Computed values

formula & space group & system & observed & method & remark & result \\
\hline
rhombohedral GeP₃ (germanium triphosphide) & R3̄m, no. 166 & - & volume = 17.81 Å³/atom (diffraction) & PET-MAD-S 1.6 (machine-learned potential) & - & average volume per atom 17.9 Å3/atom \\
tetragonal Mo3 Ti1 & P4/mmm, no. 123 & - & - & r2SCAN & - & second-order elastic constant C13 142.2 GPa; second-order elastic constant C33 350.0 GPa; second-order elastic constant C44 73.32 GPa; unscreened plasma energy averaged over polarisation directions 7.158 eV; ħω_p,ab 7.392 eV; Drude ħω_p (c-axis component) 6.665 eV \\
tetragonal Ag1 Sr1 & P4/mmm, no. 123 & - & - & PBEsol & - & average DOS within approximately ±0.4 eV of the Fermi level 0.680 states/eV per atom; frequency of the highest optical mode at Γ in the computed cell 126.0 cm⁻¹ \\
cubic Ge1 Pt1 Zr1 & F4̄3m, no. 216 & -2% biaxial strain in the (111) plane & unstrained Ge1 Pt1 Zr1 (Pnma): volume = 16.91 Å³/atom (295 K, diffraction) & MACE-MPA-0 (machine-learned potential) & - & average volume per atom 19.4 Å3/atom \\
tetragonal Li₂CN₂ (lithium cyanamide) & I4/mmm, no. 139 & +3.6% shear strain between [100] and [001] & - & PET-MAD-S 1.6 (machine-learned potential) & - & average lattice thermal conductivity at 300 K 15.11 W/(m K); phonon thermal conductivity perpendicular to the c-axis at 300 K 16.87 W/(m K); lattice thermal conductivity in the c direction at 300 K 11.60 W/(m K); isotopically pure lattice thermal conductivity κ_pure at 300 K, averaged over x, y and z 15.38 W/(m K) \\
LaAlGe & I41md & at 0.5 GPa & - & PBE & doubtful & average DOS within approximately ±0.2 eV of the Fermi level 0.164 states/eV per atom \\
rhombohedral In1 N4 Sc2 Y1 & R3̄m, no. 166 & - & - & PBEsol & - & conduction-band effective mass 0.39 m₀ \\
wurtzite ZnTe & P63mc & - & ZnTe (P63mc): band gap = 2.3 eV (nanostructure, micro-photoluminescence of single nanowires at room temperature) & LDA & - & calculated lowest direct band-gap energy E_dir 1.380 eV \\
NaCl-type calcium selenide & - & +0.75% uniaxial strain along [001] & - & MACE-MPA-0+D3(BJ) (machine-learned potential) & - & strain energy 0.511 meV/atom; applied uniaxial stress (σ > 0 for tension) 0.836 GPa \\
tetragonal N2 Sc1 Y1 & P4̄m2, no. 115 & - & - & LDA & - & E_f -1.89 eV/atom \\
galena (lead sulfide) & Fm3̄m, no. 225 & started as Pmmn & volume = 25.86 Å³/atom (120 K, diffraction) & LDA & - & average volume per atom 25.1 Å3/atom \\
fcc calcium & - & - & volume = 43.93 Å³/atom (298 K, diffraction) & r2SCAN+D3(BJ) & - & average volume per atom 42.3 Å3/atom \\